Computed values

Q: What does HSE06 give for CuSnP2O8 (No. 11)?
A: The calculated band gap is 4.3 eV.

Task: estimate the r2SCAN+rVV10 result for Ac4TlI5 (No. 12).
Answer: electrons per atom (filled shells, Tl 6s) 1.2, band centre from the Fermi level (filled shells, Tl 6s) -6.77 eV, electrons per atom (filled shells, Tl 6p) 2.4, band centre from the Fermi level (filled shells, Tl 6p) -1.32 eV, electrons per atom (filled shells, Ac 6d) 2.1 and electrons per atom (filled shells, Ac 5f) 0.3

Task: estimate the r2SCAN result for Au5Eu (No. 191).
Answer: volume 21 Å³/atom
As measured, it has a volume of 20.53 Å³/atom (diffraction).

Q: What does r2SCAN give for Sc3YSe2 (No. 12)?
A: The volume is 23 Å³/atom.

Task: estimate the r2SCAN result for Sr3LiAs2H (No. 62).
Answer: electrons per atom (filled shells, As 4s) 1.8, band centre from the valence band top (filled shells, As 4s) -9.12 eV, electrons per atom (filled shells, As 4p) 5.0, band centre from the valence band top (filled shells, As 4p) -1.01 eV, electrons per atom (filled shells, H 1s) 1.6 and band centre from the valence band top (filled shells, H 1s) -3.29 eV

Q: What does r2SCAN+rVV10 shifted to the HSE06 gap give for Ho3NdNa4Te8 (No. 166)?
A: The refractive index at 589 nm (across c) is 3.09 and the refractive index at 589 nm (along c) is 2.76.

Task: estimate the r2SCAN result for Mn5SiP2 (No. 71).
Answer: reflectance (450 nm) 46 %, reflectance (550 nm) 48 %, reflectance (633 nm) 53 % and reflectance (650 nm) 53 %

Q: What does r2SCAN+U+rVV10 give for CrBaCl4 (No. 12)?
A: The nearest neighbours (Cr–Cl) is 2.38 Å and the nearest neighbours (Ba–Cl) is 3.14 Å.

Task: estimate the r2SCAN result for TaBaKO4 (No. 107).
Answer: electron mass (in the ab plane) 0.32 m_e

Q: What does r2SCAN+U give for Ba2CaCu2HgO6 (P4/mmm)?
A: The magnetic moment is 0.0 μB/atom.

Task: estimate the HSE06 result for NbURb2O6 (No. 225).
Answer: calculated band gap 3.6 eV

Task: estimate the r2SCAN+rVV10 result for Ba2CuAuSb2 (P-6m2).
Answer: interband ε2 (0.5 eV) 6.9, interband ε2 (0.75 eV) 3.7, interband ε2 (1 eV) 3.8, interband ε2 (1.25 eV) 4.3, interband ε2 (1.5 eV) 8.2 and interband ε2 (2 eV) 23